Ni$_{4}$AgAl$_{5}$ (space group P4/mmm) was studied in PBEsol, where its cell volume per atom equals 12.6 Å³/atom. Within r2SCAN, Hf$_{4}$AlP (space group I422) is found to have a cell volume per atom of 18.8 Å³/atom. InSbS3 (space group Cmc21) was studied in r2SCAN+D3(BJ)-ATM, where its cell volume per atom equals 23.9 Å³/atom. Hg$_{3}$ZnS$_{4}$ (space group P-43m) was studied in MS1, where its cell volume per atom equals 24.5 Å³/atom. Within HSE06, ScIr$_{2}$RhB$_{2}$ (space group Cmmm) is found to have a cell volume per atom of 12.6 Å³/atom. Within LDA, Cu3N (space group Pm-3m) is found to have a cell volume per atom of 13.0 Å³/atom. Experimentally, Cu3N (Pm-3m) has a volume of 13.87 Å³/atom (diffraction). Within vdW-DF-cx, TlPbTeBr (space group R3m) is found to have a cell volume per atom of 34.8 Å³/atom. NbZrN (space group P4/nmm) was studied in HSE12+SOC, where its cell volume per atom equals 14.6 Å³/atom. Within r2SCAN, Ba2TcH7 (space group Cm) is found to have a cell volume per atom of 14.3 Å³/atom. CdAs$_{2}$O$_{6}$ (space group P-31m) was studied in PET-OMAD-S (machine-learned potential), where its cell volume per atom equals 11.3 Å³/atom. Experiment gives it a volume of 10.91 Å³/atom (293 K, diffraction). Cs$_{2}$MgI$_{3}$Cl (space group Immm) was studied in r2SCAN, where its cell volume per atom equals 41.9 Å³/atom. Within r2SCAN+rVV10, SrCaTi$_{2}$O$_{6}$ (space group Pmc2$_{1}$) is found to have a cell volume per atom of 11.5 Å³/atom. Within PET-OMAD-S (machine-learned potential), Sr2AsBr (space group R-3m) (+3.6% biaxial strain in the (0001) plane) is found to have a cell volume per atom of 33.2 Å³/atom. Within HSE06, CdZn$_{2}$STe$_{2}$ (space group I-4m2) (+3% uniaxial strain along [001]) is found to have a cell volume per atom of 27.8 Å³/atom. Within PBEsol, MoP (space group P6$_{3}$/mmc) is found to have a cell volume per atom of 14.2 Å³/atom. When MoP (P-6m2) is measured, the volume is 14.35 Å³/atom (diffraction). Mn$_{3}$Fe$_{5}$ (space group R32) was studied in PBEsol (remark: doubtful: the cell isn't fully relaxed), where its cell volume per atom equals 10.4 Å³/atom. Within TM, C15 ZrCo$_{2}$ is found to have a cell volume per atom of 13.3 Å³/atom. As measured, it has a volume of 13.89 Å³/atom (diffraction). Within r2SCAN, Cd$_{3}$As$_{2}$O$_{8}$ (space group P-1) is found to have a cell volume per atom of 14.2 Å³/atom. In experiments on Cd3As2O8 (P21/c), the volume is 13.91 Å³/atom (diffraction). Within LDA, wurtzite GaAs (space group P6$_{3}$mc) is found to have a cell volume per atom of 22.0 Å³/atom. Measurements on GaAs (F-43m) find a volume of 22.59 Å³/atom (diffraction). Within PBEsol, Mg$_{3}$CdO$_{4}$ (space group P4/nmm) is found to have a cell volume per atom of 10.5 Å³/atom. Within PET-OMAD-S (machine-learned potential), NbVRuC (space group P-6m2) is found to have a cell volume per atom of 12.3 Å³/atom. D019 Fe$_{3}$Sn was studied in HSE06, where its cell volume per atom equals 14.8 Å³/atom. Experimentally, it has a volume of 13.98 Å³/atom (diffraction). SrBaF$_{4}$ (space group R-3m) was studied in r2SCAN, where its cell volume per atom equals 18.0 Å³/atom. Li2InGaO4 (space group I-4) (at 3 GPa) was studied in r2SCAN, where its cell volume per atom equals 11.4 Å³/atom.